BaPdF4 (I4/mcm, no. 140), neutral Pd vacancy, 24-atom simulation cell, with respect to the elemental phases / MACE-MPA-0 (machine-learned potential) / formation energy 1.73 eV
AlAs, (10-10) film, with a thickness of about 14 Å / LDA / lattice constant a 3.976 Å / lattice constant b 6.536 Å / mean distance to the nearest neighbour 2.412 Å / height between the outermost atoms 11.97 Å
LaBiO2I2, Bi-site As in a sheet, 1/4 substitution / HSE06@PBE (remark: doubtful) / electron affinity 3.96 eV
TiW6 (C2/m, no. 12) / GGA-PBEsol / volume 15.6 Å³/atom
AlBP2 (C2/m), (100) surface, 17.6 Å film / GGA-PBEsol / work function 5.32 eV
ordered Cd0.5Zn0.5Se0.5Te0.5 (R3m, no. 160) / GGA-PBE / theoretical smallest direct gap 0.698 eV
alpha-Ta2C, (11-20) facet, d_slab = 7.7 Å / GGA-PBE (remark: doubtful: it includes the strain energy of another functional's geometry) / surface energy 3.55 J/m2
MgSn2GeO4, sheet / LDA (remark: doubtful: the cell and its end members may not have kept one structure) / energy of mixing from MgSn3O4 and MgGe3O4 as such sheets 3.971 meV/atom
Al4Se3S (P3m1), Sn substituting for Al (site 4 of 4), 6.25% Sn / HSEsol / theoretical widest gap near the Fermi level 1.450 eV / theoretical gap between filled and empty levels 0.000 eV
RuCuAl4 (P4/nmm, no. 129), Ru-site Mn, 1/4 substitution / GGA-PBE (remark: doubtful) / net spin moment of the cell 2.743 μB
ScS (Immm, no. 71) / GGA-PBEsol / volume 17.1 Å³/atom [measured: ScS (Fm-3m): volume 17.23 Å³/atom (diffraction)]
Cr3Te2Se (P-6m2, no. 187), (11-20) facet, d_slab = 7.6 Å / SevenNet-l3i5 (machine-learned potential) / surface energy 0.34 J/m2
LiBiO3 (R-3c, no. 167), (11-20) facet, d_slab = 10.9 Å / HSE06@PBE / electron affinity 7.64 eV
GeSiO4 (P21/c), (010) surface, 8.7 Å film / MACE-MPA-0 (machine-learned potential) / surface energy 0.95 J/m2
SrB6 (Pm-3m, no. 221), (110) facet, d_slab = 5.9 Å / GGA-PBEsol / mean distance to the nearest neighbour 1.852 Å / distance between the film's outermost nuclei 4.634 Å / shortest distance between two atoms 1.631 Å
Fe7Co4Ni3 (P4/mmm), Mn substituting for Fe (site 1 of 4), 14.3% Mn / PBE+rVV10L / density of states within about 0.4 eV of the Fermi level 0.957 states/eV per atom / spin polarisation near the Fermi level -58.11 % / net spin moment of the cell 29.16 μB / largest spin moment on one atom 3.302 μB